Calculated properties

3C-SiC [F-43m]; RPBE; aggregate shear modulus 183 GPa; orientation-averaged Young's modulus 423 GPa; ν (polycrystalline) 0.157; c11 374 GPa; c12 121 GPa; c13 121 GPa [lab value: shear modulus 168 GPa (β, ZnS type), Young's modulus 414 GPa (polycrystal, chemically vapor deposited, fully dense), Poisson's ratio 0.14 (3C (β)), C11 390 GPa (cubic), C12 142 GPa (β, single crystal, 298 K)]
γ-CuI [F-43m]; LDA; aggregate shear modulus 18.6 GPa; orientation-averaged Young's modulus 50.3 GPa; ν (polycrystalline) 0.352; c11 70.9 GPa; c12 49.3 GPa; c13 49.3 GPa [lab value: C11 45.1 GPa (sphalerite), C12 30.7 GPa (sphalerite)]
filled skutterudite Ru4CeSb12; PBE+D3; aggregate shear modulus 59.8 GPa; orientation-averaged Young's modulus 151 GPa; ν (polycrystalline) 0.262; c11 217 GPa; c12 50.4 GPa; c13 50.4 GPa [lab value: C11 155 GPa (filled skutterudite, single crystal, 4.2 K, ultrasonic phase comparison)]
wolframite InTaO4 [P2/c]; LAK; aggregate shear modulus 76.9 GPa; orientation-averaged Young's modulus 203 GPa; ν (polycrystalline) 0.319; c11 272 GPa; c12 148 GPa; c13 152 GPa